Computed values

- Pb5Pd6Ba3 (Immm, no. 71): GGA-PBEsol modulus of rigidity 20 GPa, Young's modulus 55 GPa
- NiLa2P2 (P63/mmc, no. 194), (10-12) facet, non-spin-polarized: GGA-PBEsol vacuum work function 2.6 eV
- calcium pyroniobate (P-1, no. 2): r²SCAN ΔH_f -3.1 eV/atom [experiment: Ca2Nb2O7 (P21): formation enthalpy = -3346 kJ/mol (298.15 K)]
- TcIr (P-6m2): r²SCAN ΔH_f -0.2 eV/atom
- Nb2TiC2 (C2/c, no. 15): r²SCAN V/N 13 Å3/atom
- CaAlTaO5 (C2/c): HSE06 theoretical min. direct gap 5.65 eV, theoretical band gap in the presence of spin-orbit coupling 5.54 eV
- Ba5W2N7 (P-1): TASK theoretical TASK lowest direct band gap minus fundamental band gap 0.00 eV
- KInTe2 (I4/mcm), temperature: 300: r²SCAN+rVV10 κ_L along c at 300 K (r2SCAN-BTE) 3.06 W/mK
- Be4NaP3 (R-3m, no. 166), temperature: 300, mass of: Na, mass: 6.9: Boltzmann equation in r²SCAN, with Na's mass set to 6.9 share of κ_lat due to interband phonon tunnelling at 300 K (r2SCAN, Boltzmann equation, mass substitution on one element) 4.21 %, four-phonon scattering fraction for heat-carrying modes at 300 K from the Boltzmann transport equation with r2SCAN and an altered atomic mass for one element 16.6 %, phonon MFP at 50% κ_L accumulation at 300 K from the r2SCAN BTE with the atomic mass of one element modified 17.0 nm, lattice thermal conductivity along the a axis at 300 K from the Boltzmann transport equation in r2SCAN with the atomic mass of one element changed 11.38 W/mK, b-axis lattice thermal conductivity at 300 K (BTE, r2SCAN) with the atomic mass of one element changed 11.38 W/mK, r²SCAN Boltzmann transport lattice thermal conductivity κ_lat along c at 300 K with an artificial mass for one element 2.93 W/mK
- Co9Hf2Y (R-3m, no. 166): r²SCAN theoretical bandgap energy 0.0 eV
- Li2NiIn (F-43m): r²SCAN, from the optical spectrum intraband plasma frequency 6.62 eV
- orthorhombic Ni3Ta: r²SCAN ΔH_f -0.3 eV/atom
- CuZn2InSe4 (I-42m), (102) surface: r²SCAN γ_surf 0.4 J m-2
- calcium selenide (F-43m, no. 216): DD-r²SCANH with spin-orbit coupling DD-r2SCANH minimum direct gap minus fundamental gap 0.07 eV
- Sc2RuIr (Fm-3m): r²SCAN modulus of rigidity 79 GPa, Young's modulus 204 GPa
- HgIn6Te4 (P-1), (010) surface: r²SCAN+rVV10 γ_surf 0.4 J m-2